Computed values

Q: What does linear response in r2SCAN give for W5Re3 [#115]?
A: The electron-phonon coupling constant λ is 1.17.

Task: estimate the linear response in r2SCAN result for Ti5C4H [#156].
Answer: electron-phonon coupling constant λ 0.28

Task: estimate the linear response in r2SCAN result for Ba7O6 [#164] (spin-orbit: if heavy).
Answer: electron-phonon coupling constant λ 0.28

Q: What does linear response in r2SCAN give for Zr3Nb2Zn [#99] (spin-orbit: if heavy)?
A: The electron-phonon coupling constant λ is 0.88.

Task: estimate the linear response in r2SCAN result for ZrNb2C3 [#164].
Answer: electron-phonon coupling constant λ 0.71

Task: estimate the linear response in r2SCAN result for Sc3AlO [Pm-3m] (spin-orbit: if heavy).
Answer: electron-phonon coupling constant λ 0.41

Task: estimate the linear response in r2SCAN result for TmTa5B12 [#166].
Answer: electron-phonon coupling constant λ 0.63

Task: estimate the linear response in r2SCAN result for Y2GaP [#63].
Answer: electron-phonon coupling constant λ 0.28

Q: What does linear response in PBEsol give for Sc6O5 [C2/m]?
A: The electron-phonon coupling constant λ is 0.49.

Experiment gives La3Al (Pm-3m) an electron–phonon coupling constant of 0.88 (single crystal, by McMillan's formula, McMillan equation).
Q: What does linear response in r2SCAN give for La3Al [#221]?
A: The electron-phonon coupling constant λ is 2.99.

Q: What does linear response in r2SCAN give for Ti2TaS6 [#162]?
A: The electron-phonon coupling constant λ is 0.48.

Task: estimate the linear response in r2SCAN result for ZnAl3 [#221] (spin-orbit: if heavy).
Answer: electron-phonon coupling constant λ 0.48

Q: What does linear response in r2SCAN give for ScZrNb4Cu3 [#129] (spin-orbit: if heavy)?
A: The electron-phonon coupling constant λ is 1.21.

Q: What does linear response in PBEsol give for La2Y [#194]?
A: The electron-phonon coupling constant λ is 1.47.

Q: What does linear response in PBEsol give for Tc5Si3 [I4/mcm]?
A: The electron-phonon coupling constant λ is 1.01.

Task: estimate the linear response in r2SCAN result for Zr8Tc [R-3] (spin-orbit: if heavy).
Answer: electron-phonon coupling constant λ 1.73